{"compound": "1T-CrTe2", "space_group": "P-3m1", "system": "Se substituting for Te, 1 in 18", "method": "rev-vdW-DF2", "lattice constant a [Å]": 3.776, "lattice constant c [Å]": 6.049, "mean distance from the doped site to its 3 nearest neighbours [Å]": 2.463, "change in volume per atom [%]": -1.231}
{"compound": "Cs2NaInF6", "space_group": "Fm-3m", "system": "Li substituting for Na, 1 in 4", "method": "GGA-PBE", "lattice constant a [Å]": 9.058, "mean distance from the doped site to its 6 nearest neighbours [Å]": 2.460, "change in volume per atom [%]": -0.171}
{"compound": "rhombohedral TiSn3S8", "space_group": "R-3m, #166", "system": "Sb on the Sn site, 1 in 12", "method": "GGA-PBE", "lattice constant a [Å]": 7.477, "lattice constant c [Å]": 17.61, "mean distance from the doped site to its 6 nearest neighbours [Å]": 2.613, "change in volume per atom [%]": 0.229}
{"compound": "WMoS3Se", "space_group": "P3m1", "system": "I substituting for Se, 1 in 4", "method": "PBE+D3(BJ)", "lattice constant a [Å]": 3.188, "lattice constant c [Å]": 12.37, "mean distance from the doped site to its 3 nearest neighbours [Å]": 2.769, "change in volume per atom [%]": 1.169}
{"compound": "monoclinic In2Ga3As5", "space_group": "Cm, #8", "method": "GGA-PBEsol", "lattice constant a [Å]": 7.140, "lattice constant b [Å]": 4.126, "lattice constant c [Å]": 17.07}
{"compound": "rock salt ZrC", "system": "Ta on the Zr site, 1 in 16", "method": "r2SCAN meta-GGA", "lattice constant a [Å]": 4.695, "mean distance from the doped site to its 6 nearest neighbours [Å]": 2.287, "change in volume per atom [%]": -1.120}
{"compound": "orthorhombic Sc3In2N5", "space_group": "Immm, #71", "method": "GGA-PBEsol", "lattice constant a [Å]": 3.229, "lattice constant b [Å]": 4.552, "lattice constant c [Å]": 16.00, "density [g/cm³]": 6.137, "mean distance to the nearest neighbour [Å]": 2.246, "shortest distance between two atoms [Å]": 2.214}
{"compound": "monoclinic W3Ge2Si4", "space_group": "C2/m, #12", "system": "Ga on the Si site (next to 1 Ge, 4 Si and 5 W), 25% Ga", "method": "GGA-PBEsol", "lattice constant a [Å]": 12.22, "lattice constant b [Å]": 4.583, "lattice constant c [Å]": 4.640, "mean distance from the doped site to its 10 nearest neighbours [Å]": 2.670, "change in volume per atom [%]": 1.847}
{"compound": "tetragonal Zn2HfO4", "space_group": "I41/amd, #141", "method": "GGA-PBEsol", "lattice constant a [Å]": 6.115, "lattice constant c [Å]": 8.651}
{"compound": "willemite-II Si3N4", "system": "Al on the Si site, 16.7% Al", "method": "GGA-PBEsol", "lattice constant a [Å]": 6.521, "mean distance from the doped site to its 4 nearest neighbours [Å]": 1.838, "change in volume per atom [%]": 3.099}
{"compound": "monoclinic Ga4Al2P5N", "space_group": "C2, #5", "method": "r2SCAN meta-GGA", "lattice constant a [Å]": 5.303, "lattice constant b [Å]": 15.72, "lattice constant c [Å]": 5.298}
{"compound": "tetragonal Zr2Al", "space_group": "I4/mcm, #140", "method": "GGA-PBE", "lattice constant a [Å]": 6.853, "lattice constant c [Å]": 5.378, "density [g/cm³]": 5.508, "mean distance to the nearest neighbour [Å]": 2.850, "shortest distance between two atoms [Å]": 2.689, "expt.": "a = 6.854, c = 5.501 Å (powder, X-ray diffraction); Zr2Al (phase not stated): density = 5.654 g/cm³ (X-ray density)"}